{"compound": "CoTiGe", "space_group": "P-62m", "system": "biaxial ε_∥ = +3.6%, (0001) plane", "method": "LDA", "calculated E_g [eV]": 0.00}
{"compound": "SrAg2Se2", "space_group": "P-3m1", "method": "vdW-DF3-opt1", "calculated smallest direct gap [eV]": 0.504}
{"compound": "RhLiTe2", "space_group": "P-3m1", "method": "optB86b-vdW", "ΔH_f [eV atom⁻¹]": -0.60}
{"compound": "LiAuP2", "space_group": "C2/m", "method": "r2SCAN+rVV10", "remark": "doubtful: it includes the strain energy of another functional's geometry", "ΔH_f [eV atom⁻¹]": -0.37}
{"compound": "HgCd3MgS5", "space_group": "R3m", "method": "r²SCAN", "harmonic mean of the directional hole effective masses [m_e]": 0.375}
{"compound": "La3MgO", "space_group": "Pm-3m", "method": "vdW-DF3-opt2", "bulk elastic modulus [GPa]": 60}
{"compound": "Ru3Pd3Ta2Si4", "space_group": "I4/mmm", "method": "PET-MAD-S 1.6 (machine-learned potential)", "bulk elastic modulus [GPa]": 225}
{"compound": "Mn3Ti2La", "space_group": "P4/mmm", "method": "MACE-MPA-0 (machine-learned potential)", "frequency of the lowest Γ-point optical mode (negative values denote imaginary frequencies) [1/cm]": 53.78}
{"compound": "Cs3La3TeS5", "space_group": "Cm", "method": "MACE-MPA-0 (machine-learned potential)", "shear modulus (VRH average) [GPa]": 12.28, "E_Hill [GPa]": 32.33, "ω_max(Γ) of the simulation cell [1/cm]": 218.6, "mixing energy relative to CsLaTe2 and CsLaS2 in the R3m structure [meV atom⁻¹]": 17.62, "VRH Poisson's ratio": 0.316, "isotropic aggregate V_P [km s⁻¹]": 3.244}
{"compound": "Sr2Ca2SbBiO", "space_group": "I4mm", "system": "+2% uniaxial strain along [001], other dimensions held", "method": "HSE", "calculated E_g [eV]": 1.45}
{"compound": "W3TaCN3", "space_group": "P3m1", "method": "optB86b-vdW", "calculated E_g [eV]": 0.00}
{"compound": "Hg3SSe2", "space_group": "C2/c", "method": "CAM-B3LYP", "remark": "doubtful: it relaxed to a cell whose proportions differ from the given one's by over 8%", "calculated E_g [eV]": 5.18}
{"compound": "ZnPbSb2", "space_group": "I-42d", "method": "N12", "N(E) within ~0.4 eV of E_F [states/eV per atom]": 0.193}
{"compound": "Ir2Ag", "space_group": "I4/mmm", "method": "PET-OMAD-S (machine-learned potential)", "atomic volume [Å³/atom]": 15.0}
{"compound": "Mo5Ta2", "space_group": "I4/mmm", "method": "HISS", "frequency of the lowest Γ-point optical mode (negative values denote imaginary frequencies) [1/cm]": 75.93}
{"compound": "ordered Ga0.875Al0.125S", "space_group": "P3m1", "system": "-1% axial strain in the [11-20] direction", "method": "rVV10", "remark": "without LO-TO splitting", "highest phonon wavenumber at q = 0 (without LO–TO splitting) [1/cm]": 439}
{"compound": "Bi2Ca3Ba2O2", "space_group": "P-4m2", "method": "HISS+SOC", "harmonic mean of the directional hole effective masses [m_e]": 0.162, "ω_max(Γ) of the simulation cell [1/cm]": 441.0}
{"compound": "Sn2CdCuSb4", "space_group": "I-4", "method": "PET-OMat-S (machine-learned potential)", "shear modulus (VRH average) [GPa]": 12.05, "E_Hill [GPa]": 32.89, "C11 [GPa]": 49.09, "C12 [GPa]": 36.93, "C13 [GPa]": 35.47, "C33 [GPa]": 51.87}
{"compound": "PdAg2F3Br", "space_group": "Amm2", "method": "HSE", "calculated E_g [eV]": 1.99}
{"compound": "NiGe", "space_group": "P4/nmm", "method": "rVV10", "frequency of the lowest Γ-point optical mode (negative values denote imaginary frequencies) [1/cm]": 107.5}
{"compound": "alpha-cristobalite SiO2", "space_group": "P41212", "method": "r²SCAN", "C33 [GPa]": 45.73, "C44 [GPa]": 75.96, "VRH Poisson's ratio": -0.244, "isotropic aggregate V_P [km s⁻¹]": 5.527, "shear sound speed (polycrystalline) [km s⁻¹]": 4.274, "elastic-constant Debye temperature T_D [K]": 558.8, "lab value": "C33 = 42.4 GPa (single crystal, Brillouin scattering), C44 = 67.2 GPa (Brillouin scattering), Poisson's ratio = -0.16 (α-cristobalite, average over directions), Debye temperature = 475 K (α-cristobalite, calorimetric, low-temperature limit, approximate); SiO2 (amorphous): longitudinal speed of sound = 5.95 km/s, transverse speed of sound = 3765 m/s (293 K, fused quartz)"}
{"compound": "FrKTiCl6", "space_group": "F-43m", "method": "GGA-PBEsol", "remark": "doubtful", "harmonic mean of the directional hole effective masses [m_e]": 1.826}
{"compound": "SbSAt", "space_group": "P2_1/m", "method": "GGA-PBEsol", "ΔH_f [eV atom⁻¹]": -0.36}
{"compound": "Hf2BiKO6", "space_group": "P4mm", "method": "SOGGA11", "remark": "without LO-TO splitting", "highest phonon wavenumber at q = 0 (without LO–TO splitting) [1/cm]": 749}